Calculated properties

## NbMnGe4, slab model of the (100) surface, film thickness ca. 8 Å, Miller indices {001} in the underlying tetragonal lattice, Si substitution at the outermost Ge positions
DFT (PBE) results
total magnetic moment per atom: 0.29 μB/atom

## Ta2NbCr3N6 (P31m, no. 157)
r2SCAN meta-GGA results
total magnetic moment per atom: 0.39 μB/atom

## KMnFeAs2(110) surface (Cmme, no. 67), 4.9 Å thick film
DFT-LDA results
total magnetic moment per atom: 0.85 μB/atom

## Fe2CoNi(001) surface (Cmcm, no. 63), 6.2 Å thick film
DFT-LDA results
total magnetic moment per atom: 1.99 μB/atom

## Ge2NbTiO8 (C222, no. 21)
DFT (PBEsol) results
total magnetic moment per atom: 0.06 μB/atom

## CoCuAl (P3m1, no. 156)
DFT (PBE) results
total magnetic moment per atom: 0.37 μB/atom

## SbVSe4 (P2/m, no. 10)
DFT (PBE) results
total magnetic moment per atom: 0.12 μB/atom

## FeCoB2 (I-4m2, no. 119)
r2SCAN meta-GGA results
total magnetic moment per atom: 0.45 μB/atom

## Ni3Cu (C2/m)
DFT (PBEsol) results
total magnetic moment per atom: 0.40 μB/atom

## α-Sr2VO4(001) surface, 19.1 Å thick film
DFT (PBEsol) results
total magnetic moment per atom: 0.11 μB/atom

## Rh3Co2Ru7 (P-62m, no. 189)
DFT (PBE) results
total magnetic moment per atom: 0.09 μB/atom

## Co3NiB2 (Fmm2, no. 42)
DFT (PBEsol) results
total magnetic moment per atom: 0.36 μB/atom

## NiAs-type vanadium phosphide(10-10) surface, 8.1 Å thick film
DFT (PBE) results
total magnetic moment per atom: 0.21 μB/atom

## MnNi2, slab model of the (110) surface, about 8 Å thick, with lithium in place of the outermost nickel
DFT (PBEsol) results
total magnetic moment per atom: 1.40 μB/atom

## dhcp cobalt (P63/mmc, no. 194)
DFT (PBE) results
total magnetic moment per atom: 1.63 μB/atom
experiment: Co (phase not stated): saturation moment per atom = 1.72 μB (saturation moment)

## C40 VSi2 (P6422), (0001) surface, 6.3 Å film
DFT (PBEsol) results
total magnetic moment per atom: 0.26 μB/atom

## Fe2CoNi2 (Imm2)
WC results
total magnetic moment per atom: 1.63 μB/atom

## TiCrO4(100) surface (Pmn21, no. 31), 7.3 Å thick film
DFT (PBEsol) results
total magnetic moment per atom: 0.33 μB/atom

## V3SnO8 (Immm, no. 71)
AM05 results
total magnetic moment per atom: 0.25 μB/atom

## ordered CrOBr0.75Cl0.25, 2D sheet
PBE+U results
total magnetic moment per atom: 1.00 μB/atom

## MnAu2 (I4/mmm, no. 139)
DFT-LDA results
total magnetic moment per atom: 1.31 μB/atom
experiment: saturation moment per atom = 1.16 μB (in a saturating field, field-induced ferromagnetic state, above 20 kOe)

## Mn2SbBi(11-20) surface (P-6m2, no. 187), 6.3 Å thick film
PW91 results
total magnetic moment per atom: 1.80 μB/atom

## MnFeCo(100) surface (Fmm2, no. 42), 6.8 Å thick film
DFT (PBE) results
total magnetic moment per atom: 2.17 μB/atom

## TiCo6Si3Ge3 (P3m1)
rSCAN results
total magnetic moment per atom: 0.06 μB/atom

## MnCoPtNi, slab model of the (110) surface, about 8 Å thick, orientation given in the ordered crystal's axes, with copper in place of the outermost manganese
DFT (PBEsol) results
total magnetic moment per atom: 1.12 μB/atom

## MnFeGe2 (P21, no. 4)
DFT (PBEsol) results
total magnetic moment per atom: 0.75 μB/atom

## Ti2NbVO8 (Cmm2, no. 35)
DFT (PBEsol) results
total magnetic moment per atom: 0.16 μB/atom

## FeCo2Pt(110) surface (Pmmm, no. 47), 8.4 Å thick film
DFT (PBE) results
total magnetic moment per atom: 1.65 μB/atom

## chromium sulfide bromide (CrSBr) (Pmmn, no. 59)
r2SCAN meta-GGA results
total magnetic moment per atom: 1.00 μB/atom
experiment: saturation moment per atom = 0.9167 μB (orthorhombic layered van der Waals, single crystal, in a saturating field, magnetization)

## Fe2CoMn(110) surface (P4/mmm, no. 123), 3.9 Å thick film
DFT (PBEsol) results
total magnetic moment per atom: 2.54 μB/atom

## Fe2Co5, slab model of the (100) surface, ~8 Å slab cut parallel to the {310} planes of the cubic parent structure
PW91 results
total magnetic moment per atom: 1.99 μB/atom

## RhCo (R-3m), (10-10) surface, 5.3 Å film
DFT (PBE) results
total magnetic moment per atom: 1.35 μB/atom